First-principles data

InAl3Sb2As2 in R3m, -0.75% biaxial strain in the (0001) plane; HSE06; calculated E_g (direct): 0.365 eV; ΔE vs. the undeformed cell: 1.281 meV per atom; average in-plane stress (tensile positive): -0.992 GPa
Ag2Ba2InS2Se4Y in C2/m, -0.75% uniaxial strain along [100]; HSE06; unit-cell parameter a: 13.77 Å; cell length b: 4.206 Å; c-axis length: 10.61 Å; crystal density: 5.806 g/cm3; average nearest-neighbour interatomic distance: 2.715 Å; shortest S–neighbor distance in the first coordination shell: 2.541 Å
LuMg2O6Sb in R3; SevenNet-0 (machine-learned potential); bulk modulus: 150 GPa
Hg3Mg2S6Zn in P3m1, at 0.5 GPa; HSE06; average electron effective mass: 0.16 m_0
C22H12S2 in P21, at 4 GPa; rMS-RPBEl; harmonic average of the effective mass of holes over crystal directions: 1.879 m_0
Na2HgSnSSe3 in Cm; LDA (remark: doubtful: it includes the strain energy of another functional's geometry); ΔH_f: -0.62 eV atom⁻¹
Al4As6Ga3InN2 in Cm; SevenNet-0 (machine-learned potential); bulk modulus: 57 GPa
Al2MgO4 spinel, -1.5% biaxial strain in the (110) plane; rigid-ion Morse (force field); V/N: 9.2 Å³/atom; vs experimental value: unstrained Al2MgO4 (Fd-3m): volume 9.45 Å³/atom (diffraction)
MgNOY in Pca21; mBJ (remark: doubtful); harmonic average of the effective mass of holes over crystal directions: 0.537 m_0
Br6CaCs2Pb in Fm-3m; HSE06; average electron effective mass: 0.44 m_0
LaFCl2 in P63/mmc, -1.6% biaxial strain in the (0001) plane; SevenNet-l3i5+D3(BJ) (machine-learned potential); ΔE vs. the undeformed cell: 5.781 meV per atom; average in-plane stress (tensile positive): -2.510 GPa
GeSSeSn in Pmmn; PET-OMat-S (machine-learned potential); ΔH_f: -0.31 eV atom⁻¹
Au3Mo in I4/mmm; AM05; magnetization M: 0.25 μB/atom
CoNi5 in C2/m, -1% biaxial strain in the (001) plane; PBEsol; unit-cell parameter a: 4.198 Å; cell length b: 7.266 Å; c-axis length: 4.259 Å; crystal density: 9.545 g/cm3; average nearest-neighbour interatomic distance: 2.416 Å; shortest Ni–neighbor distance in the first coordination shell: 2.410 Å
BiLa2Te2Y in Imm2, -2.4% uniaxial strain along [001]; r2SCAN+SOC; density of states N(E) averaged over approximately E_F ± 0.2 eV: 0.547 states/eV per atom
FeMn4Pd4 in C2/m; HSE06 (remark: not the ground state; doubtful: it includes the strain energy of another functional's geometry); ΔH_f: -0.39 eV atom⁻¹
C12H6N2O2S in P21/c, at 2 GPa; r2SCAN+D3(BJ); V/N: 9.6 Å³/atom; vs experimental value: C12H6N2O2S (P21/c) at ambient pressure: volume 10.99 Å³/atom (120 K, diffraction)
As4GeSTe6 in P-3m1, +0.5% biaxial strain in the (0001) plane; HSE06; calculated electronic band gap: 0.50 eV
Ga5AsSe4 in Immm; r2SCAN; density of states N(E) averaged over approximately E_F ± 0.2 eV: 0.290 states/eV per atom
Cu2GeMnSe4 in I-42m; HSE06; magnetization M: 0.62 μB/atom
C11b PdTi2; PET-OMat-S (machine-learned potential); V/N: 16.2 Å³/atom; vs experimental value: volume 16.00 Å³/atom (diffraction)
Mo2Se2Te4Zr in P3m1; r2SCAN+rVV10; crystal density: 6.672 g/cm3; average nearest-neighbour interatomic distance: 2.714 Å; unit-cell parameter a: 3.596 Å; c-axis length: 21.15 Å; mean distance d_avg of the 6 nearest atoms from the Zr site: 2.685 Å
ordered NbS1.5Te0.5, atomically thin sheet, -0.8% uniaxial strain along a shortest lattice vector; mBEEF; density of states N(E) averaged over approximately E_F ± 0.2 eV: 0.751 states/eV per atom; ΔE vs. the undeformed cell: 0.671 meV per atom; 2D uniaxial stress σ (positive in tension): -0.448 N/m
Ba4Zn6TlCdSn8 in I-42m; r2SCAN; V/N: 26.9 Å³/atom
H6KMnNa in I-4m2; HSE06+SOC; maximum atom-resolved spin moment: 3.236 Bohr magnetons; highest atom-resolved orbital moment m_L in absolute value: 0.004 Bohr magnetons
CaGe2O5 in P-1, -0.75% biaxial strain in the (001) plane; PET-OMat-S (machine-learned potential); V/N: 11.7 Å³/atom; vs experimental value: unstrained CaGe2O5 (P-1): volume 11.35 Å³/atom (diffraction)
C13H6S12 in P-1, at 0.5 GPa; HSE06+D3; V/N: 15.1 Å³/atom; vs experimental value: C13H6S12 (P-1) at ambient pressure: volume 15.35 Å³/atom (150 K, diffraction)
Sb6SeTe8 in P3m1; rev-vdW-DF2 (remark: doubtful: the gap is so narrow that the bands may be crossed or inverted); calculated electronic band gap: 0.06 eV
La2MgO6Pb in R-3; HSE06; E_onset (α = 10 μm⁻¹): 4.885 eV; R(589 nm): 11.85 %; RI at 589 nm: 2.050; absorption index k at 589 nm: 0.000; RI at 193 nm: 2.191; absorption index k at 193 nm: 0.439
Al2Ge8H26N4 in P-1; DD-PBE0; calculated E_g (direct): 6.162 eV
SnTe3 in P4/mmm; LDA; ΔH_f: -0.11 eV atom⁻¹
LiRhSiZr in F-43m; PBEsol; harmonic average of the effective mass of holes over crystal directions: 0.961 m_0; Voigt–Reuss–Hill shear modulus: 76.00 GPa; Hill-averaged Young's modulus: 196.1 GPa; stiffness matrix element C11: 221.1 GPa; stiffness matrix element C12: 123.2 GPa